Calculated properties

Crystal, Symmetry, Case, Functional, Remark, Result, experiment
GeSb2Te4, "R3m, #160", "two-dimensional (2D) nanosheet, layer number N = 1", SCAN, doubtful, ionization energy 5.2 eV, -
TiWRuCu, P4mm, "(110) surface, 8.8 Å film", PBEsol, -, mean distance to the nearest neighbour 2.526 Å; distance between the film's outermost nuclei 7.415 Å; shortest distance between two atoms 2.481 Å, -
SnGeSi4O12, "C2, #5", -, PBE, doubtful, hole mass (harmonic mean over directions) 3.211 m_e, -
(311)-oriented NiAs2 surface, "Fm-3m, #225", slab thickness = 8.8 Å, LDA, -, density of states within about 0.2 eV of the Fermi level 0.508 states/eV per atom, -
YNbO4, P2/c, -, PBEsol, -, lattice constant a 5.090 Å; lattice constant b 5.394 Å; lattice constant c 5.281 Å; density 5.662 g/cm³; mean distance to the nearest neighbour 1.967 Å; β of the conventional cell 96.11 °, "YNbO4 (β-fergusonite, C2/c): density 5.57 g/cm³ (calculated from cell)"
rock-salt TiN, Fm-3m, "(110) surface, 13.5 Å film", PBE, -, mean distance to the nearest neighbour 2.070 Å; distance between the film's outermost nuclei 11.95 Å; shortest distance between two atoms 1.986 Å, -
MgAl2S4, "Pnma, #62", -, r2SCAN, doubtful: it includes the strain energy of another functional's geometry, formation energy -1.4 eV per atom, -
MnCoSn, "P63/mmc, #194", -, PBEsol, -, density of states within about 0.2 eV of the Fermi level 0.771 states/eV per atom; spin polarisation near the Fermi level -18.16 %; largest spin moment on one atom 2.902 μB, -
Sb2Te3, -, two-dimensional (2D) nanosheet, r2SCAN+rVV10, -, ionization energy 5.2 eV, -
LiH2N, "C2, #5", "neutral vacant hydrogen site (site 1 of 2), 32-site supercell, all Δμ = 0 relative to the elemental phases", PBE, -, formation energy 2.4 eV, -
ordered W0.25Mo0.75N, "P-6m2, #187", -, PBEsol, -, density of states within about 0.4 eV of the Fermi level 0.385 states/eV per atom, -
ordered Ge0.1Si0.9, "R3m, #160", "phosphorus substituting for silicon (site 9 of 9), 1/36 substitution", LDA, -, lattice constant a 3.841 Å; lattice constant c 46.63 Å; mean distance from the doped site to its 4 nearest neighbours 2.334 Å; change in volume per atom -0.645 %, -
PdTe2, P-3m1, -, CHGNet 0.3.0 (machine-learned potential), -, volume 25 Å³ per atom, "volume 23.90 Å³/atom (113 K, diffraction)"
(100)-oriented SrCaTi2O6 surface, "I-42m, #121", slab thickness = 8.1 Å, PBEsol, -, surface energy 1.1 J/m², -
(110)-oriented zircon-type HfSiO4 surface, -, slab thickness = 9.4 Å, PBE, -, electron affinity 3.5 eV, -
GeSiCSn, "P63mc, #186", "gallium substituting for germanium, 1/8 substitution", vdW-DF-cx, doubtful: it includes the strain energy of another functional's geometry, substitution energy 0.2 eV, -